## rock-salt NdSe (#225)
HSE results
maximum spin magnetic moment on a single atom: 3.122 Bohr magnetons
lab value: ordered moment = 1.57 μB (cubic, for Nd, 4.2 K)

## orthorhombic TiMnCo (#74)
SevenNet-0 (machine-learned potential) results
bulk modulus B: 156 GPa

## tetragonal CrNbC2 (#123)
revPBE results
V/N: 10 Å^3/atom

## cubic Cs2TlBiBr6 (#225), biaxially strained by -2.4% in the (001) plane
PET-OMAD-S+D3(BJ) (machine-learned potential) results
V/N: 37 Å^3/atom

## monoclinic ScNbP2I2 (#10)
LDA results
remark: doubtful: it includes the strain energy of another functional's geometry
enthalpy of formation: -0.7 eV atom⁻¹

## trigonal ZrTaW4N6 (#156), biaxially strained by +0.5% in the (0001) plane
GGA-PBE results
calculated electronic band gap: 0.0 eV

## Ag (Fm-3m), at 1.5 GPa
LDA results
N(E) within ~0.2 eV of EF: 0.261 states/eV per atom
Fermi velocity averaged over the Fermi surface: 14.23 10⁵ m/s
isotropically averaged Drude plasma energy: 9.271 eV
ρ0λ averaged over transport directions: 8.259 10⁻¹⁶ Ω m²
lab value: Ag (Fm-3m) at ambient pressure: plasma energy = 9.12 eV (Drude model)

## tetragonal RbScTa2O6 (#121)
GGA-PBEsol results
N(E) within ~0.2 eV of EF: 0.627 states/eV per atom

## trigonal TiSnS3Se (#156)
r2SCAN+rVV10 results
bulk modulus B: 37 GPa

## zinc-blende InSb (#216)
GGA-PBE results
V/N: 37 Å^3/atom
lab value: volume = 33.98 Å³/atom (diffraction)

## orthorhombic Hf2Ti2AlN5 (#44)
GGA-PBEsol results
enthalpy of formation: -1.7 eV atom⁻¹

## SrCu2Sb2 (P4/nmm), -1% biaxial strain in the (001) plane
GGA-PBEsol results
N(E) within ~0.2 eV of EF: 0.283 states/eV per atom
energy relative to the unstrained structure: 1.394 meV per atom
mean in-plane stress (negative in compression): -0.995 GPa